DFT results

formula & symmetry & case & functional & remark & average volume per atom [Å³/atom] & experimental value \\
\hline
cubic strontium ruthenium aluminum oxide Sr₂RuAlO₆ & Fm-3m & ε_biax = +1.5% in the (001) plane & r²SCAN & not the ground state & 11.6 & - \\
orthorhombic magnesium zirconium oxide MgZr₂O₅ & Cmcm & - & HSE & - & 13.4 & - \\
Ti2MnFeRu4 & I4/mmm & - & r2SCAN+rVV10 & - & 13.7 & - \\
monoclinic Ge₂Te₂SSe & Cm & - & rVV10 & - & 31.7 & - \\
AgCuZnGeTe4 & I-4 & -0.75% biaxial strain in the (001) plane & HSE & - & 28.9 & - \\
monoclinic HgAlTlSnBr₄ & Cm & - & GGA-PBEsol & - & 30.3 & - \\
trigonal lanthanum copper indium oxide LaCu₂InO₄ & P-3m1 & - & DFT-LDA & - & 15.7 & - \\
orthorhombic TiSiO₄ & Cmmm & pressurized to 10 GPa & GGA-PBEsol & - & 8.8 & - \\
monoclinic Ti-Cd-In compound Ti₁₀CdIn & C2/m & -3% [100] uniaxial strain & optPBE-vdW & - & 17.8 & - \\
tetragonal scandium indium gallium nitride ScInGa₂N₄ & I-4 & - & mBEEF & - & 13.2 & - \\
trigonal AlSiCN & P3m1 & pressurized to 8 GPa & DFT-LDA & - & 9.9 & - \\
cubic Y-Mn-Co compound YMnCo₄ & F-43m & - & HSE & - & 14.7 & - \\
MgLaCu2 & Fm-3m & +2.4% biaxial strain in the (111) plane & GGA-PBEsol & - & 20.1 & - \\
rhombohedral Si₅C₃ & R3m & -2% [0001] uniaxial strain & GGA-PBEsol & - & 12.2 & - \\
tetragonal Ba-Cu-In compound BaCu₃In & I4mm & - & r2SCAN+SOC & - & 21.4 & - \\
cubic silver antimonide AgSb & Fm-3m & - & PET-OMAD-S (machine-learned potential) & - & 22.6 & - \\
tetragonal Ga₃BP₄ & P-4m2 & - & MS0 & - & 17.9 & - \\
Ga2At3 & I41/amd & - & PET-MAD-S 1.6 (machine-learned potential) & - & 37.7 & - \\
Ru3Pt & Pm-3m & - & DFT-LDA & - & 13.5 & - \\
chalcopyrite AgInS₂ & I-42d & ε_biax = -1.5% in the (001) plane & GGA-PBEsol & - & 23.6 & unstrained AgInS2 (I-42d): volume = 24.16 Å³/atom (diffraction) \\
orthorhombic indium gallium aluminum nitride In₃Ga₂AlN₆ & Pmm2 & - & PET-OMat-S (machine-learned potential) & - & 13.6 & - \\
CuAlTe2 & I-42d & +3% biaxial strain in the (100) plane & r2SCAN+D3(BJ)-ATM & - & 27.7 & - \\
monoclinic magnesium cadmium telluride Mg₂CdTe₃ & Cc & - & GGA-PBEsol & - & 33.6 & - \\
Cu4AgAl5 & P4/mmm & - & HSE03 & - & 14.1 & - \\
triclinic BeZnSi₂Sb₃P & P1 & - & r²SCAN & - & 23.7 & - \\
tetragonal Ti-Al-Rh compound Ti₂AlRh & P4/mmm & - & N12 & - & 14.8 & - \\
Sr5ZnO6 & C2/m & - & MACE-MPA-0 (machine-learned potential) & - & 16.5 & - \\
Cs2NaLuF6 & Fm-3m & - & r2SCAN+SOC & - & 18.0 & - \\
tetragonal Cd₂AsI & I-42d & pressurized to 2 GPa & r²SCAN & - & 32.2 & - \\
tetragonal Cs₂N₃I & P4/mbm & - & HSE & - & 31.3 & - \\
orthorhombic scandium indium sulfide ScInS₃ & Cmc2₁ & - & PET-OMat-S+D3(BJ) (machine-learned potential) & - & 22.9 & - \\
Al5As4Sb & I-4m2 & -1% uniaxial strain along [001] & r²SCAN & - & 24.0 & - \\